Calculated properties

| Compound | Space group | System | Theory | Remark | Result | lab value |
|---|---|---|---|---|---|---|
| Pb₂Si₃C₃Sn₂ | R3m, rhombohedral | - | r²SCAN | doubtful: it includes the strain energy of another functional's geometry | formation energy per atom 0.43 eV/atom | - |
| BST50 | Amm2, orthorhombic | - | GGA-PBE | - | atomic volume 12.8 A^3/atom | - |
| SiGe | Pmma, orthorhombic | - | B3LYP | - | calculated E_gap 1.61 eV | Si0.5Ge0.5 (alloy, amorphous): optical gap = 1.43 eV (film, hydrogenated a-Si,Ge:H, about 50 at.% Ge, magnetron sputtered, Tauc plot) |
| WNi₂O₆ | P4₂/mnm, tetragonal | - | PBE+U | - | formation energy per atom -1.47 eV/atom | - |
| SnHf₃O₈ | P4̄m2, tetragonal | - | MACE-MPA-0 (machine-learned potential) | - | formation energy per atom -3.17 eV/atom | - |
| TiYO₃ | P6₃/mmc, hexagonal | - | SevenNet-l3i5 (machine-learned potential) | - | atomic volume 13.0 A^3/atom | TiYO3 (Pnma): volume = 11.47 Å³/atom (127 K, diffraction) |
| W₂Se₃Te | P3m1, trigonal | -3% uniaxial strain along [11-20] | rev-vdW-DF2 | - | lattice constant a 3.347 Å; cell length c 13.42 Å; density 9.508 g/cm3; average nearest-neighbor distance 2.567 Å; minimum first-shell distance around W 2.535 Å; longest W–X distance (X = first-shell neighbor) 2.728 Å | - |
| zinc metastannate | R3̄, rhombohedral | on the lattice of ZnGeO3 | GGA-PBE | - | conduction-band effective mass 0.24 m₀ | - |
| LuInSi2O7 | C2 | - | HSE03 | - | calculated smallest direct gap 5.155 eV | - |
| HgZnI₄ | P4̄m2, tetragonal | +1.2% biaxial strain in the (001) plane | PBE+D3(BJ) | without LO-TO splitting | maximum zone-center phonon frequency (no LO-TO splitting) 188 cm-1 | - |
| tellurium dibromide | P4₂/mnm, tetragonal | on the lattice of TeI2 | HSE06@PBE | - | calculated E_gap 1.08 eV | - |
| Ga2S3 | - | sheet | SCAN | - | calculated E_gap 0.80 eV | - |
| TaCa₃O₄ | Pm3̄m, cubic | on the lattice of Ca3VO4 | GGA-PBEsol | - | Hill-averaged Poisson ratio 0.254; speed of sound (longitudinal, polycrystalline) 6.520 km s⁻¹; transverse sound velocity v_t of the polycrystalline aggregate 3.746 km s⁻¹; Debye temperature from elastic constants 535.3 K | - |
| NbSiO₄ | I4̄m2, tetragonal | - | SCAN | doubtful: it includes the strain energy of another functional's geometry | formation energy per atom -2.56 eV/atom | - |
| bismuth iodide | - | nanosheet | GGA-PBEsol | - | ionisation energy 6.33 eV | - |
| ZnCd₂S₃ | P3m1, trigonal | - | GGA-PBEsol | - | bulk elastic modulus 65 GPa | - |
| Zr₃SnSSe₇ | P3m1, trigonal | - | PET-OMat-S+D3(BJ) (machine-learned potential) | - | formation energy per atom -1.14 eV/atom | - |
| cesium lead tribromide | I4/mcm, tetragonal | - | SCAN | doubtful: it includes the strain energy of another functional's geometry | E − E(Pnma) 8.91 meV atom⁻¹ | - |
| TiHfCl₈ | P2, monoclinic | - | PET-OMat-S+D3(BJ) (machine-learned potential) | - | bulk elastic modulus 12 GPa | - |
| β-brass (ZnCu) | - | - | GGA-PBEsol | - | density 8.649 g/cm3; average nearest-neighbor distance 2.524 Å; lattice constant a 2.914 Å; mean distance between the copper site and the 8 closest atoms 2.524 Å | density = 8.32 g/cm³ (zhanghengite, calculated from X-ray cell), a = 2.951 Å (CsCl type (B2)) |
| Cs2Pb2Br3I3 | Pmmm | at 0.5 GPa | GGA-PBEsol | - | atomic volume 43.6 A^3/atom | - |
| TiZrSr₂O₆ | Fm3̄m, cubic | - | AM05 | doubtful: it includes the strain energy of another functional's geometry | formation energy per atom -3.34 eV/atom | - |
| CrAgCs₂Cl₆ | P3̄m1, trigonal | +1% uniaxial strain along [11-20] | GGA-PBE | - | maximum site-projected spin moment 2.866 μB; E_strain 0.086 meV atom⁻¹; uniaxial tensile stress (negative in compression) 0.162 GPa | - |
| HgCd₃S₄ | P3m1, trigonal | +1% uniaxial strain along [11-20] | GGA-PBEsol | - | conduction-band effective mass 0.07 m₀ | - |